Simulation summary

rVV10 predicts that hexagonal MoW₃Se₈ (P6̄m2) has a volume of 23.0 Å^3/atom.
DFT (LDA) gives tetragonal Y₂AuO₂ (I4/mmm) a volume of 16.8 Å^3/atom.
BEEF-vdW predicts that TaNbCo4Al6 (I4/mmm) has a volume of 13.3 Å^3/atom.
PET-OMat-S (machine-learned potential) predicts that tetragonal Hf₂ZrNi₄Sb₄ (I4̄2m) has a volume of 20.2 Å^3/atom.
DFT (PBEsol) predicts that orthorhombic In₄GaAsSb₄ (Imm2) has a volume of 32.1 Å^3/atom.
SevenNet-0+D3(BJ) (machine-learned potential) gives monoclinic Na₂Al₂S₃Te (C2) a volume of 23.4 Å^3/atom.
rVV10 gives monoclinic HfSe₃ (hafnium triselenide) (P2₁/m) (-0.75% strain applied along the [010] axis) a volume of 24.3 Å^3/atom.
hybrid DFT (HSE06) predicts that monoclinic K₂CN₂ (dipotassium cyanamide) (C2/m) has a volume of 18.3 Å^3/atom.
rVV10 gives monoclinic TlCdFBr₂ (P2₁/m) a volume of 27.2 Å^3/atom.
hybrid DFT (HSE06) predicts that trigonal GeSi₆C (P3m1) (ε_biax = +1% in the (0001) plane) has a volume of 18.2 Å^3/atom.
DFT (r2SCAN) predicts that La3YAl4S12 (Pm) has a volume of 20.4 Å^3/atom.
DFT (LDA) gives hexagonal molybdenum monophosphide a volume of 14.0 Å^3/atom. As measured, it has a volume of 14.35 Å³/atom (diffraction).
r²SCAN+rVV10 gives tetragonal Cu₄Si (I4/m) (+0.75% strain applied along the [001] axis) a volume of 11.5 Å^3/atom.
hybrid DFT (HSE06) gives Cu3O (P-31m) (at 6 GPa) a volume of 10.6 Å^3/atom.
SevenNet-l3i5 (machine-learned potential) gives trigonal Au₂ZrCl₆ (P3̄m1) (remark: doubtful: it relaxed to a cell whose proportions differ from the given one's by over 8%) a volume of 40.1 Å^3/atom.
DFT (r2SCAN) predicts that rhombohedral PbMoF₆ (R3̄) (remark: doubtful: it relaxed to a cell whose proportions differ from the given one's by over 8%) has a volume of 16.8 Å^3/atom.
rMS-RPBEl gives triclinic CuAgZnSiSTe₃ (P1) a volume of 26.0 Å^3/atom.
r²SCAN+D3(BJ)-ATM predicts that rhombohedral Cd₅SSeTe₃ (R3m) has a volume of 31.4 Å^3/atom.
DFT (r2SCAN) predicts that tetragonal SrGaAlTe₄ (P4/nbm) has a volume of 33.6 Å^3/atom.
DFT (PBEsol) gives tetragonal La₅YAl₂C₂ (I4/mmm) a volume of 26.3 Å^3/atom.
DFT (r2SCAN) predicts that monoclinic Rh₃Cu₆In₂Sn (C2/m) has a volume of 14.2 Å^3/atom.
PBEsol+D3(BJ) gives rhombohedral Mg₂In₂O₅ (R3m) (-1.5% strain applied along the [0001] axis) a volume of 12.9 Å^3/atom.
DFT (PBEsol) predicts that rhombohedral Ca₂RuGa₃ (R3̄m) has a volume of 18.5 Å^3/atom.
rev-vdW-DF2 predicts that MgTe (R-3m) has a volume of 33.2 Å^3/atom. Experimentally, MgTe (P63mc) has a volume of 33.00 Å³/atom (diffraction).